Q: What does HSE06 give for CsHI2 [I4/mcm] (-1.5% strain applied along the [100] axis)?
A: The lattice parameter c is 9.975 Å, the ρ is 3.665 g/cm3, the average nearest-neighbour interatomic distance is 2.431 Å, the smallest first-neighbour distance of iodine is 1.908 Å, the maximum distance from I to its first-shell neighbors is 1.908 Å and the average lateral strain is 0.538 %.

Task: estimate the LDA (VWN) result for 3R-MoSe2 (-2% strain applied along the [0001] axis).
Answer: calculated Eg 0.8 eV
In the lab, MoSe2 (3-layer polytype, R3m) shows an optical gap of 1.4 eV (nanostructure, 2 layers, 4 K, photoluminescence).

Q: What does rVV10 give for CS2 [P42/mnm] (remark: doubtful)?
A: The harmonic mean of the directional hole effective masses is 1.029 m_e.

Q: What does HSE06 give for KRbU2O6 [Fm-3m]?
A: The net spin moment is 0.2 μB per atom.

Task: estimate the HSE06 result for KTaO3 [Pm-3m] (+1% biaxial strain in the (110) plane).
Answer: calculated Eg 3.4 eV
Experimentally, KTaO3 (Pm-3m) has a band gap of 3.6 eV (n-type).

Task: estimate the SevenNet-0 (machine-learned potential) result for Lu2SiZn [P4/mmm].
Answer: heat of formation -0.5 eV/atom

Q: What does rev-vdW-DF2 give for S4SnV [R3m]?
A: The heat of formation is -0.5 eV/atom.

Task: estimate the r2SCAN+rVV10 result for FeNaO6Sb2 [R3] (remark: not the ground state; doubtful: it includes the strain energy of another functional's geometry).
Answer: heat of formation -1.6 eV/atom

Task: estimate the r2SCAN result for S3V2 [R-3c].
Answer: ρ 4.226 g/cm3, average nearest-neighbour interatomic distance 2.332 Å, a-axis length 5.688 Å, lattice parameter c 16.67 Å and mean bond length between the S site and its 4 nearest neighbours 2.357 Å
Measurements on S3V2 (phase not stated) find a density of 4.7 g/cm³ (specific gravity).

Task: estimate the r2SCAN+D3(BJ) result for C16H30Si2 [P-1] (at 1 GPa) (remark: without LO-TO splitting).
Answer: highest optical phonon frequency at Γ 3142 1/cm

Q: What does MACE-MPA-0 (machine-learned potential) give for GaIrTi [P63/mmc]?
A: The elastic tensor component C44 is 22.62 GPa, the Poisson's ratio (Hill) is 0.385, the polycrystalline longitudinal sound velocity is 4.327 km/s, the speed of sound (shear waves, polycrystal) is 1.875 km/s and the θD^el is 255.8 K.

Q: What does evGW0@r2SCAN give for C2CdMgN4 [R-3m] (cell parameters taken from MgZnC2N4)?
A: The calculated smallest valence-to-conduction band gap at the same k-point is 5.555 eV.

Task: estimate the MACE-MPA-0 (machine-learned potential) result for Cs2MoBr5I [I4mm] (-2.25% biaxial strain in the (001) plane).
Answer: mean atomic volume 38 A^3/atom

Q: What does r2SCAN give for MgPd3Cu2 [P-3m1] (+4.5% biaxial strain in the (10-10) plane, other dimensions held)?
A: The calculated Eg is 0.0 eV.

Q: What does r2SCAN give for B19 MoRh (+1.2% strain applied along the [100] axis)?
A: The a-axis length is 4.461 Å, the lattice parameter b is 2.731 Å, the lattice parameter c is 4.798 Å, the ρ is 11.30 g/cm3, the average nearest-neighbour interatomic distance is 2.719 Å and the smallest first-neighbour distance of molybdenum is 2.719 Å.

Q: What does LDA give for LiAlS2 [I-42d] (remark: doubtful: it includes the strain energy of another functional's geometry)?
A: The heat of formation is -1.4 eV/atom.

Q: What does r2SCAN give for Co6TiSi4 [P-6m2] (at 2 GPa)?
A: The relative volume variation is -0.855 %.

Task: estimate the PET-OMat-S (machine-learned potential) result for Sn2C9Si5 [R3m].
Answer: lowest zone-center optical phonon frequency (negative if imaginary) 62.53 1/cm

Q: What does PBEsol give for AgAuS4SiZn [I-4]?
A: The mean atomic volume is 20 A^3/atom.

Q: What does PBEsol give for PbRu2S6 [P-31m]?
A: The mean atomic volume is 18 A^3/atom.

Task: estimate the r2SCAN result for Cr3In [Pm-3n].
Answer: mean atomic volume 13 A^3/atom

Q: What does HLE17 give for S6V2W [C2/m]?
A: The N(E) within ~0.2 eV of EF is 0.438 states/eV per atom.

Task: estimate the PET-MAD-S 1.6 (machine-learned potential) result for Ti15Al6Bi2As [Fmmm] (remark: without LO-TO splitting).
Answer: highest optical phonon frequency at Γ 315 1/cm

Q: What does B3PW91 give for BrO2U [Cmcm]?
A: The largest on-site spin moment is 1.068 Bohr magnetons.